| Formula | Symmetry | Case | Theory | Result | measured |
|---|---|---|---|---|---|
| GeSiO₄ | Cmmm | biaxial ε∥ = +1%, (100) plane | GGA-PBEsol | unit cell dimension a 6.041 Å; lattice parameter b 6.190 Å; cell length c 2.813 Å; ρ 5.200 g/cm³; avg. NN distance rNN 1.814 Å; shortest bond length from Si to its first coordination sphere 1.796 Å | - |
| Ti₄NbN₅ | C2/m | -2% axial strain in the [100] direction | GGA-PBE | unit cell dimension a 9.862 Å; lattice parameter b 3.048 Å; cell length c 7.431 Å; ρ 6.031 g/cm³; avg. NN distance rNN 2.108 Å; shortest bond length from Nb to its first coordination sphere 2.177 Å | - |
| Ge₂Bi₂Te₅ | Cm | biaxial ε∥ = +0.8%, (001) plane | GGA-PBE | unit cell dimension a 13.94 Å; lattice parameter b 6.247 Å; cell length c 9.799 Å; ρ 6.522 g/cm³; avg. NN distance rNN 2.876 Å; shortest bond length from Ge to its first coordination sphere 2.744 Å | unstrained Ge2Bi2Te5 (trigonal, P-3m1): density 7.244 g/cm³ (calculated from lattice parameters) |
| TiZrS4 | P-3m1 | +1.2% biaxial strain in the (0001) plane | r²SCAN+D3(BJ) | unit cell dimension a 3.591 Å; cell length c 22.86 Å; ρ 3.477 g/cm³; avg. NN distance rNN 2.504 Å; shortest bond length from Zr to its first coordination sphere 2.546 Å; maximum first-shell Zr–neighbour separation r_max 2.546 Å | - |
| Mg₃AsBi | Cmme | - | GGA-PBE | unit cell dimension a 8.421 Å; lattice parameter b 9.897 Å; cell length c 6.556 Å; ρ 4.338 g/cm³; avg. NN distance rNN 2.734 Å; shortest bond length from Bi to its first coordination sphere 2.960 Å | - |
| BaHfP₂ | R3̄m | at a pressure of 1.5 GPa | GGA-PBEsol | unit cell dimension a 3.869 Å; cell length c 21.36 Å; ρ 6.793 g/cm³; avg. NN distance rNN 2.756 Å; average distance from the Ba site to its 6 nearest neighbors 3.104 Å | - |
| Ba2Cu2PSb | P-6m2 | - | GGA-PBEsol | unit cell dimension a 4.348 Å; cell length c 9.387 Å; ρ 5.991 g/cm³; avg. NN distance rNN 2.785 Å; shortest bond length from Ba to its first coordination sphere 3.336 Å; maximum first-shell Ba–neighbour separation r_max 3.541 Å | - |
| CuPt-type InGaAs₂ | - | biaxial ε∥ = -1.2%, (0001) plane | GGA-PBEsol | unit cell dimension a 4.105 Å; cell length c 20.56 Å; ρ 5.551 g/cm³; avg. NN distance rNN 2.489 Å; shortest bond length from Ga to its first coordination sphere 2.444 Å; maximum first-shell Ga–neighbour separation r_max 2.494 Å | - |
| OsTcO₆ | P4/mmm | at a pressure of 8 GPa | GGA-PBEsol | unit cell dimension a 5.213 Å; cell length c 3.680 Å; ρ 6.376 g/cm³; avg. NN distance rNN 1.840 Å; shortest bond length from Os to its first coordination sphere 1.840 Å; ΔV/V -3.026 % | - |
| TiBiFe₂O₆ | R3 | biaxial ε∥ = +1%, (0001) plane | GGA-PBEsol | unit cell dimension a 5.322 Å; cell length c 13.88 Å; ρ 6.796 g/cm³; avg. NN distance rNN 1.992 Å; shortest bond length from Bi to its first coordination sphere 2.285 Å; maximum first-shell Bi–neighbour separation r_max 2.455 Å | - |
| NbW₂MoS₅Te₃ | Pm | biaxial ε∥ = -2%, (001) plane | r²SCAN+D3(BJ) | unit cell dimension a 5.646 Å; lattice parameter b 3.212 Å; cell length c 13.48 Å; ρ 7.467 g/cm³; avg. NN distance rNN 2.488 Å; shortest bond length from Nb to its first coordination sphere 2.401 Å | - |
| AlOCl | Pmmn | +1% axial strain in the [100] direction | PBE+D3(BJ) | unit cell dimension a 3.181 Å; lattice parameter b 3.623 Å; cell length c 7.812 Å; ρ 2.893 g/cm³; avg. NN distance rNN 2.012 Å; shortest bond length from O to its first coordination sphere 1.865 Å | AlOCl (Pmmn): a = 3.61, b = 3.62, c = 7.67 Å (diffraction, on the paper's own axes); unstrained AlOCl (Pmmn): density 2.6 g/cm³ (powder, X-ray density, X-ray diffraction) |